First-principles data

SnPb3Se4 in R3m
functional: GFN1-xTB (tight binding)
volume: 25 Å³/atom

ordered Hg$_{0.5}$Zn$_{0.5}$Se$_{0.5}$Te$_{0.25}$S$_{0.25}$ in P3m1, superlattice with a 2 + 2 repeat
functional: DFT (PBEsol)
volume: 26 Å³/atom

Mn$_{2}$FePdNi$_{4}$ in P-4m2, superlattice with a 2 + 2 repeat
functional: DFT (PBEsol)
volume: 12 Å³/atom

ordered MnNiSe$_{0.5}$S$_{0.5}$Te in P3m1, superlattice with a 2 + 2 repeat
functional: SevenNet-l3i5 (machine-learned potential)
volume: 19 Å³/atom

CoNiSi$_{4}$ in P4/nmm, superlattice with a 2 + 2 repeat
functional: PET-MAD-S 1.6 (machine-learned potential)
volume: 13 Å³/atom

calcite-type zinc(II) carbonate
functional: SevenNet-l3i5+D3(BJ) (machine-learned potential)
volume: 10 Å³/atom
observed: volume 9.39 Å³/atom (diffraction)

CsKAl2F8 in P-4m2, 2 + 2 superlattice
functional: r2SCAN meta-GGA
volume: 17 Å³/atom

Co$_{2}$AgPd in P-6m2, superlattice with a 4 + 4 repeat
functional: EAM (force field)
volume: 14 Å³/atom

antifluorite sodium monoxide
functional: PBE+D3
volume: 14 Å³/atom
observed: volume 14.25 Å³/atom (diffraction)

Ga$_{3}$AsSb$_{2}$ in P3m1
functional: DFT (PBE)
volume: 28 Å³/atom

Sc$_{2}$In$_{2}$AlGaN$_{6}$ in Pmm2, superlattice with a 1 + 1 repeat
functional: DFT (PBE)
volume: 11 Å³/atom

ScGaN2 in P3m1
functional: DFT (PBEsol)
volume: 13 Å³/atom